First-principles data

InS7Sc6Se2 [C2/m, no. 12]
functional: r2SCAN meta-GGA
V/N: 23.9 Å³ per atom

In3SSe3 [P-3m1, no. 164]
functional: r2SCAN+rVV10
density: 5.62 g/cm3
decomposition energy ΔEd (compound minus competing phases): 28 meV atom⁻¹
cohesive energy Ec: 3.38 eV/atom

Ba4CuF4Na3Te4 [P-42m, no. 111]
functional: r2SCAN+rVV10
calculated bandgap energy: 2.60 eV

Al2Ni8Si(116) surface [I4/mmm, no. 139], slab: large
functional: RPBE
adsorption energy of OH calculated with the RPBE functional: -0.30 eV
adsorption energy of CO calculated with the RPBE functional: -1.93 eV
DFT-RPBE adsorption energy of OH relative to that of CO: 1.63 eV

O6Sc2W [P321, no. 150], Cl interstitial (Cl_i)
functional: the study of a defect (r2SCAN, against HSE06's band edges)
E_f(defect) at EF = (EV + EC)/2 for the most favorable chemical potentials: 4.42 eV
formation energy of interstitial Cl at mid-gap, referenced to elemental Cl: 3.22 eV

cesium monoantimonide [Cmcm, no. 63]
functional: HSE06+D3
V/N: 42.9 Å³ per atom
experiment: CsSb (P212121): volume = 46.16 Å³/atom (diffraction)

C16Cs3Ga3 [P6/mmm, no. 191]
functional: r2SCAN+rVV10
E_f: -0.06 eV/atom

Ge6Ho5Li4Ni4 [P4/mbm, no. 127], face: (0 0 1)
functional: r2SCAN meta-GGA
⟨γ⟩_Wulff: 1.14 J/m2
flatness of the equilibrium crystal shape: 1.09
particle elongation (Gibbs–Wulff construction): 1
sphericity of the Wulff shape: 0.96
5 nm particle formation energy: -0.445 eV/atom
relative area of the {001} form in the equilibrium morphology: 0.0 %

V2TeO8 [P-3]
functional: r2SCAN+U+rVV10
E_f: -1.77 eV/atom

AlHHgO5Si [Pnma, no. 62]
functional: DD-RSH-CAM with spin-orbit coupling
calculated bandgap energy: 5.15 eV

BaLaO [P4/nmm]
functional: r2SCAN meta-GGA
density: 4.14 g/cm3
cohesive energy Ec: 4.96 eV/atom
total density of states (TDOS) at EF: 0.60 per eV per atom

BiInNa2S4 [P2/c, no. 13]
functional: r2SCAN+rVV10
E_f: -1.00 eV/atom

O9Ti5 [Cm, no. 8]
functional: r2SCAN meta-GGA
remark: the magnetic order is undecided
largest atomic magnetic moment: 0.34 μB
magnetisation μ0M: 0.15 T
abs(P(EF)): 100 %
energy advantage of parallel spin alignment over the best alternative arrangement: 3.9 meV per magnetic atom

CsF12H12N3Sn4 [P1, no. 1]
functional: r2SCAN meta-GGA
E_f: -1.62 eV/atom

CdMg9O20Zn10 [Pm, no. 6]
functional: DD-r2SCANH with spin-orbit coupling
calculated bandgap energy: 4.85 eV

NSc2(10-17) surface [R-3m, no. 166]
functional: r2SCAN meta-GGA
vacuum work function: 3.02 eV

CsRbSiTe3 [C2/m]
functional: HSE06 hybrid DFT
calculated bandgap energy: 1.67 eV

GaAlS3 [Cmc21], (010) surface
functional: r2SCAN+rVV10
E_vac − E_VBM: 6.89 eV

ordered TiGe0.5Si0.5(120) surface [Pmn21, no. 31], slab: large
functional: the study of adsorption in BEEF-vdW (on RPBE's structures)
BEEF-vdW ensemble uncertainty in the H adsorption energy: 0.06 eV

Si9Y4 [P1, no. 1]
functional: r2SCAN+rVV10
shear modulus: 55 GPa
tensile modulus: 135 GPa

As2O8Ra3 [P-3m1, no. 164]
functional: r2SCAN meta-GGA
E_f: -2.40 eV/atom

As6O25Sr10 [P-6, no. 174]
functional: HSE06 hybrid DFT
calculated direct band gap: 3.48 eV
calculated band gap with SOC: 3.48 eV

Fe2Pd5Pt2(10-1) surface [Cm, no. 8]
functional: r2SCAN meta-GGA
surface energy: 1.77 J/m2

ZnSn3O7 [P-1]
functional: an optimally tuned hybrid (PBE-based, with a spin-orbit correction)
calculated difference between the minimum direct gap and the fundamental gap with the optimally tuned hybrid functional: 0.04 eV

HgPb3(111) surface [Pm-3m, no. 221]
functional: r2SCAN meta-GGA
vacuum work function: 3.90 eV

Ag8Al15Cu8S32Tl [P-4, no. 81]
functional: r2SCANh
magnetic moment: 0.00 μ_B/atom

Fe8Hg3Mn2 [P-4m2, no. 115]
functional: r2SCAN meta-GGA
V/N: 14.9 Å³ per atom

In6As2Se5S [Pm]
functional: HSE06 hybrid DFT
calculated bandgap energy: 0.00 eV

GaAlO2 [Pna21]
functional: r2SCAN meta-GGA
E_f: -2.29 eV/atom

BaHfNaO6Sb(111) surface [P4/nmm, no. 129]
functional: r2SCAN meta-GGA
surface energy: 1.37 J/m2

Cu19O10 [P2/m]
functional: r2SCAN+U+rVV10
V/N: 12.6 Å³ per atom

LiZn2BO4 [Pmn21]
functional: G0W0 with spin-orbit coupling
calculated bandgap energy: 5.75 eV